DFT results

OsRuZr₈ (P1̄)
functional: PET-OMAD-S (machine-learned potential)
bulk elastic modulus: 104 GPa

O₆PbRaTe (P312)
functional: PBEsol
bulk elastic modulus: 79 GPa

AgCuGe₂Sr (I4̄m2)
functional: HSE06
bulk elastic modulus: 69 GPa

Au₂FePt₃ (C2/m)
functional: SevenNet-l3i5 (machine-learned potential)
bulk elastic modulus: 198 GPa

TaNbP4 (P1)
functional: r²SCAN
bulk elastic modulus: 166 GPa

CFeGaLa₂ (P4/mmm)
functional: PBEsol
bulk elastic modulus: 92 GPa

AgHfZn (P6̄2m)
functional: MACE-MPA-0 (machine-learned potential)
bulk elastic modulus: 111 GPa

AuCa₅Zn₄ (P4/mmm)
functional: HSE06
bulk elastic modulus: 35 GPa

LaRuFeSi2 (I-4m2)
functional: PBEsol
bulk elastic modulus: 131 GPa

AsCs₂F₅ (I4mm)
functional: PBEsol
bulk elastic modulus: 17 GPa

perovskite NaO₃Os
functional: MACE-MPA-0 (machine-learned potential)
bulk elastic modulus: 146 GPa
lab value: bulk modulus = 152 GPa (orthorhombic perovskite, synchrotron XRD compression to 41 GPa)

NiPt₂Si₃Ti₃ (Imm2)
functional: SevenNet-l3i5+D3(BJ) (machine-learned potential)
bulk elastic modulus: 181 GPa

Rh₃Sn₄ (R3̄m)
functional: SevenNet-l3i5 (machine-learned potential)
bulk elastic modulus: 112 GPa

Ba₃Cu₂O₆ (I4/mmm)
functional: MACE-MPA-0 (machine-learned potential)
bulk elastic modulus: 86 GPa

GeNbPt (Pnma)
functional: r²SCAN
bulk elastic modulus: 204 GPa

C₂CrFeNa₆O₁₄Si₂ (Pm)
functional: r²SCAN
remark: not the ground state
bulk elastic modulus: 80 GPa

Hg3PbTe4 (Pm-3m)
functional: PET-OMat-S (machine-learned potential)
bulk elastic modulus: 42 GPa

B₃Nb (C2/c)
functional: PBEsol
bulk elastic modulus: 289 GPa

Ag₆Cu (Immm)
functional: PET-OMat-S (machine-learned potential)
bulk elastic modulus: 91 GPa

Ag₄Au₄Pd (I4/mmm)
functional: PBEsol
bulk elastic modulus: 152 GPa

CuIn₄Ir (P4/mmm)
functional: PBEsol
bulk elastic modulus: 92 GPa

Hf₄MoSi₄Ti (P4/m)
functional: PET-OMat-S (machine-learned potential)
bulk elastic modulus: 159 GPa

Pd₄ScSn₂Y (R3̄m)
functional: PET-OMAD-S (machine-learned potential)
bulk elastic modulus: 116 GPa

Al₂GaPt₃Zr₃ (Amm2)
functional: PET-OMAD-S (machine-learned potential)
bulk elastic modulus: 153 GPa